DFT results

Within r²SCAN+D3(BJ), a sheet of Hf4SnS10 (space group C2/m) (1 layer) is found to have a cleavage energy of 0.32 J/m2. Ni1 Pd1 Sn1 Ti1 (space group F-43m, No. 216) was studied in PBEsol+DMFT, where its largest lasting moment of a d shell in the paramagnet equals 0.168 μB and its largest instantaneous moment of a d shell equals 1.627 μB. Li incorporated on the Au sublattice in Au3 Hf3 Ir2 (space group P-62m, No. 189) (1 in 9) was studied in DFT (r2SCAN) (remark: doubtful), where its density of states within about 0.4 eV of the Fermi level equals 0.452 states/eV per atom. Vanadium incorporated on the Si sublattice in Cu2 Hg1 S2 Se2 Si1 (space group C2, No. 5) (1 in 4) was studied in HISS, where its theoretical widest gap near the Fermi level equals 1.596 eV, its theoretical gap between filled and empty levels equals 1.596 eV, its net spin moment of the cell equals 1 μB and its largest spin moment on one atom equals 1.168 μB. Within MS-PBEl, B1 Ba2 Pt6 Sb1 (space group R-3m, No. 166) is found to have a density of states within about 0.4 eV of the Fermi level of 0.420 states/eV per atom. Within PBEsol+D3(BJ), a 2D form of Al2 Ga1 Te3 (space group C2/m, No. 12) (2 layers) is found to have an ionization potential of 4.83 eV. Within DFT (r2SCAN), Sn incorporated on the As sublattice in As1 Ir4 La2 P3 (space group P-4m2, No. 115) (1 in 4) is found to have a lattice constant a of 4.222 Å, a lattice constant c of 9.854 Å, a mean distance from the doped site to its 4 nearest neighbours of 2.530 Å and a change in volume per atom of 0.994 %. Cu2 Hf2 Pd1 (space group P4/mbm, No. 127) was studied in hybrid DFT (HSE06), where its density of states within about 0.4 eV of the Fermi level equals 0.591 states/eV per atom. In the lab, bulk Ag1 Al1 Se2 (I-42d) shows a band gap of 2.55 eV. Ag1 Al1 Se2(11-20) (space group P3m1, No. 156) (7.4 Å film) was studied in HSEsol, where its theoretical smallest direct gap equals 3.034 eV. Within r²SCAN+rVV10, Mo3 Nb2 Ta1 (space group Cmmm, No. 65) is found to have a formation energy of -0.09 eV/atom. Within hybrid DFT (HSE06), Ta incorporated on the Mo sublattice in ordered V3W0.5Mo0.5 (space group Amm2, No. 38) (1 in 4) is found to have a density of states within about 0.4 eV of the Fermi level of 0.913 states/eV per atom. Within MACE-MPA-0 (machine-learned potential), B2 Mo1 Ni1 (space group P21/m, No. 11) is found to have a lowest optical phonon at the zone centre (negative if imaginary) of 118.3 cm⁻¹. Cu1 In1 Te2 (space group R3m, No. 160) was studied in r²SCAN+D3(BJ), where its density of states within about 0.4 eV of the Fermi level equals 0.126 states/eV per atom. Within PBEsol+D3(BJ), Ca substituting for Ba in NiAs-type BaO (space group P63/mmc) (1 in 18) (remark: doubtful: it includes the strain energy of another functional's geometry) is found to have a substitution energy of -0.09 eV. NiIn2 (space group Fddd) was studied in r²SCAN+rVV10, where its volume equals 18.0 Å³/atom. Within hybrid DFT (HSE06), MgZn4Se4S (space group C2) is found to have a lattice constant a of 5.675 Å, a lattice constant b of 28.57 Å, a lattice constant c of 4.014 Å, a density of 4.572 g/cm³, a mean distance to the nearest neighbour of 2.448 Å and a mean distance from S to its 4 nearest neighbours of 2.383 Å.